With BEEF-vdW, we obtain for In1 O1 Sr3 [Pm-3m] (biaxially strained by +1% in the (001) plane) a theoretical energy gap of 0.00 eV.
Experimentally, unstrained LuPd2Sn (BiF3 type, Fm-3m) has a band gap of 0 eV (a metal, no gap). With r²SCAN, we obtain for LuPd2Sn [Fm-3m] (on the lattice of ScPd2Sn) a theoretical energy gap of 0.00 eV.
Calculations on Ba4 S7 Se1 Sn2 [P1] with RS-DDH (remark: doubtful: the cells may differ in a second way, such as a distortion that only some of them made, so their differences needn't come from the stated change) yield a theoretical energy gap of 3.62 eV.
With AM05, we obtain for Cs2 F1 O3 Sb1 [I4mm] a theoretical energy gap of 0.63 eV.
With optB88-vdW, we obtain for Mg2 S2 Se3 Te1 Zn4 [C2] a theoretical energy gap of 1.45 eV.
Calculations on In5P2As2Sb [R3m] with SCAN+rVV10 yield a theoretical energy gap of 0.00 eV.
With r²SCAN, we obtain for C11b Cr2Al [I4/mmm] (biaxially strained by +1.6% in the (110) plane, cell otherwise fixed) a theoretical energy gap of 0.00 eV.
Calculations on Mg2 S3 Te1 Zn2 [Amm2] (uniaxial strain ∥ [010]: -1.2%) with HSE06 yield a theoretical energy gap of 2.01 eV.
In the lab, Mg1 O3 Zn2 (alloy, P63mc) shows a band gap of 3.99 eV (film, optical transmission). Calculations on Mg1 O3 Zn2 [I4/mmm] (biaxially strained by +0.75% in the (001) plane) with DD-RSH-CAM yield a theoretical energy gap of 4.68 eV.
Calculations on BaAgC2 [P4/mmm] with HSE06 yield a theoretical energy gap of 0.00 eV.
With r²SCAN, we obtain for O4 Ru1 W1 [I41md] a theoretical energy gap of 0.23 eV.
Calculations on As1 Br1 Cl2 [P1] (external pressure of 8 GPa) with rVV10 yield a theoretical energy gap of 1.37 eV.
Calculations on Co2 Mo1 [Cmcm] with LDA yield a theoretical energy gap of 0.00 eV.
Calculations on CaAl2O4 [P21/m] with r2SCAN+rVV10 yield a theoretical energy gap of 5.65 eV.
Calculations on N1 O2 Sr1 V1 [P4mm] (cell parameters taken from SrNbNO2) with MGGAC yield a theoretical energy gap of 1.25 eV.
Calculations on As2 Ni1 Pd1 Zn2 [P-4m2] (uniaxial strain ∥ [100]: -0.75%) with HSE12s yield a theoretical energy gap of 0.00 eV.
Calculations on As4 Cu2 Mg2 Sr3 [P-3m1] with vdW-DF3-opt1 yield a theoretical energy gap of 0.37 eV.
Calculations on Cd1 Mg3 O4 [Pmmm] with vdW-DF2 yield a theoretical energy gap of 1.79 eV.
Calculations on Nb1 Ni1 Sn1 [F-43m] (external pressure of 3 GPa) with LDA yield a theoretical energy gap of 0.00 eV.
With HSE06+D3(BJ), we obtain for S1 Se3 Sn3 Te2 [P3m1] (cell parameters taken from Zr3SSe3Te2) a theoretical energy gap of 0.00 eV.
Experimentally, unstrained GaTe (layered, C2/m) has a band gap of 1.8 eV (0 K). With HSE06+D3(BJ), we obtain for monoclinic GaTe (uniaxial strain ∥ [010]: +3%) a theoretical energy gap of 1.36 eV.
Calculations on YMn2Ga2C [P4/mmm] (-3% uniaxial strain along [100]) with HISS yield a theoretical energy gap of 0.00 eV.
With HSE06, we obtain for N2 Se1 Zr2 [P-3m1] a theoretical energy gap of 1.16 eV.
With PBEsol+U, we obtain for PbTiO3 [Imma] a theoretical energy gap of 1.59 eV.